Calculated properties

With PBEsol, we obtain for CsLiO in Cmcm a crystal density of 3.411 g/cm³, an avg. NN distance r<sub>NN</sub> of 2.140 Å, an a of 5.309 Å, a b-axis length of 10.79 Å, a unit-cell edge length c of 5.300 Å and a Li-site bond length averaged over the 2 nearest neighbours of 1.769 Å.
Calculations on Ti<sub>2</sub>SnHfO<sub>8</sub> in P2 with LDA (remark: doubtful: it includes the strain energy of another functional's geometry) yield an enthalpy of formation of -3.11 eV atom⁻¹.
With PBE+U, we obtain for Ru<sub>2</sub>VBa<sub>3</sub>O<sub>9</sub> in P6<sub>3</sub>/mmc an a of 5.753 Å and a unit-cell edge length c of 14.09 Å.
Calculations on SiSe<sub>2</sub> in P3<sub>1</sub>21 with PBEsol (remark: without LO-TO splitting) yield a highest phonon wavenumber at q = 0 (without LO–TO splitting) of 430 cm⁻¹. Experiment gives SiSe2 (bulk chain structure of edge-sharing tetrahedra, Ibam) a highest zone-centre phonon of 515 cm⁻¹ (Raman).
Calculations on HfGeO4 in R-3m with CHGNet 0.3.0 (machine-learned potential) yield an average volume per atom of 10.2 Å³ per atom. Experiment gives HfGeO4 (I41/a) a volume of 10.34 Å³/atom (diffraction).
With PBE+D3(BJ), we obtain for MoW<sub>3</sub>Se<sub>6</sub>Te<sub>2</sub> in P3m1 ((0001) biaxial strain, ε<sub>∥</sub> = +1.5%, ε<sub>⊥</sub> = 0) a hole effective mass (harmonic mean over directions) of 0.882 m_e, an energy difference ΔE with respect to the unstrained lattice of 5.939 meV atom⁻¹ and a mean in-plane stress (negative in compression) of 3.041 GPa.
Calculations on NbMo2ReS8 in Imm2 (-0.75% biaxial strain in the (010) plane) with PBE+D3(BJ) yield an average volume per atom of 17.2 Å³ per atom.
Calculations on SrBiSbO6 in P312 (at 20 GPa) with HSEsol yield a computed E<sub>g</sub>^dir of 3.776 eV.